DFT results

With r2SCAN+D3(BJ), we obtain for C10H8N2S (P-1) (at 1.5 GPa) (remark: without LO-TO splitting) a highest-frequency Γ mode without LO–TO splitting of 3240 cm^-1.

Calculations on NaLa2TlSe3S (P1) with DFT-HSE06 yield a density of 5.322 g cm⁻³, a nearest-neighbor distance averaged over all atoms of 3.008 Å, a lattice constant a of 8.718 Å, a b-axis lattice constant of 8.727 Å and a c lattice constant of 8.889 Å.

With DFT-r2SCAN, we obtain for CuCo2Ni (I-4m2) an electronic density of states near the Fermi level (within about 0.2 eV) of 0.754 states/eV per atom, a Fermi velocity averaged over the Fermi surface of 3.079 10⁵ m/s, a spin polarisation in the vicinity of the Fermi level of -66.82 %, a maximum atom-resolved spin moment of 2.081 Bohr magnetons and a M_orb for the most magnetic atomic species of 0.082 Bohr magnetons.

Calculations on a sheet of AmOBr with WC yield a net spin moment of 2.0 μB per atom.

Calculations on MnS2 (P63mc) (magnetic moments in a 90° spiral) with rev-vdW-DF2 yield a nearest-neighbor distance averaged over all atoms of 2.322 Å.

Calculations on Cu5NiSn2 (R3m) with PET-OMat-S (machine-learned potential) yield an E_f of 0.0 eV atom⁻¹.

With r2SCAN+rVV10, we obtain for Pt4GeTe5 (R-3m) an electronic density of states near the Fermi level (within about 0.2 eV) of 0.420 states/eV per atom.

Calculations on SrWF6 (Fm-3m) (starting from the I4/m structure) with vdW-DF-cx (remark: doubtful: the average over energy may be far from the value at the Fermi level itself, and can even change the other way) yield an electronic density of states near the Fermi level (within about 0.2 eV) of 1.967 states/eV per atom.

With DFT-HSE06, we obtain for MnGeO3 (C2/c) (spins alternating (001) planes) a net spin moment of 0.0 μB per atom.

With rMS-RPBEl, we obtain for CuGaTe2 (Pm) an electronic density of states near the Fermi level (within about 0.2 eV) of 0.038 states/eV per atom.

Calculations on ScMo2AlIn3 (Cmmm) (Cmmm configuration, 50% heteroatomic pairs) with DFT-PBEsol yield an E_f of 0.0 eV atom⁻¹.

Calculations on rock-salt YSb (Fm-3m) with DFT-r2SCAN yield a mean atomic volume of 30 A^3/atom. In experiments on it, the volume is 29.28 Å³/atom (diffraction).

With DD-RSH-CAM, we obtain for C4H6N6O3 (C2/c) (P = 4 GPa) a calculated E_g of 5.1 eV.

With rev-vdW-DF2, we obtain for PtIrGeSi (Pm) (-0.75% biaxial strain parallel to (010)) a mean atomic volume of 16 A^3/atom.

Calculations on Pb2Cd2S3Te (R3m) with DFT-HSE06 yield an E_f of -0.5 eV atom⁻¹.

Calculations on KBaGeO3F (P-6m2) with DFT-r2SCAN yield a m_e* of 0.57 m_e.